Computed values

With r2SCAN+rVV10, we obtain for CrSBr (chromium sulfur bromide) (space group F$\bar{4}$3m) a V/N of 22 A^3/atom. Calculations on LaYSe$_{2}$ (space group R$\bar{3}$m) with r2SCAN meta-GGA yield a V/N of 26 A^3/atom. Calculations on TlMnCl$_{3}$ (thallium manganese chloride) (space group Pnma) with r2SCAN+U yield a V/N of 26 A^3/atom. Calculations on ThCo2Si2 (space group I4/mmm) with r2SCAN meta-GGA yield a V/N of 16 A^3/atom. Calculations on Dy2SiTe (space group P63/mmc) with r2SCAN meta-GGA yield a V/N of 28 A^3/atom. Calculations on NiAs-type nickel monosulfide (spin-paired calculation) with r2SCAN meta-GGA yield a V/N of 13 A^3/atom. In experiments on NiS (P63/mmc), the volume is 13.71 Å³/atom (300 K, diffraction). Calculations on MgAg5 (space group P-62m) with r2SCAN meta-GGA yield a V/N of 17 A^3/atom. Calculations on Y$_{2}$CoRu$_{3}$ (space group R$\bar{3}$m) with r2SCAN meta-GGA yield a V/N of 17 A^3/atom.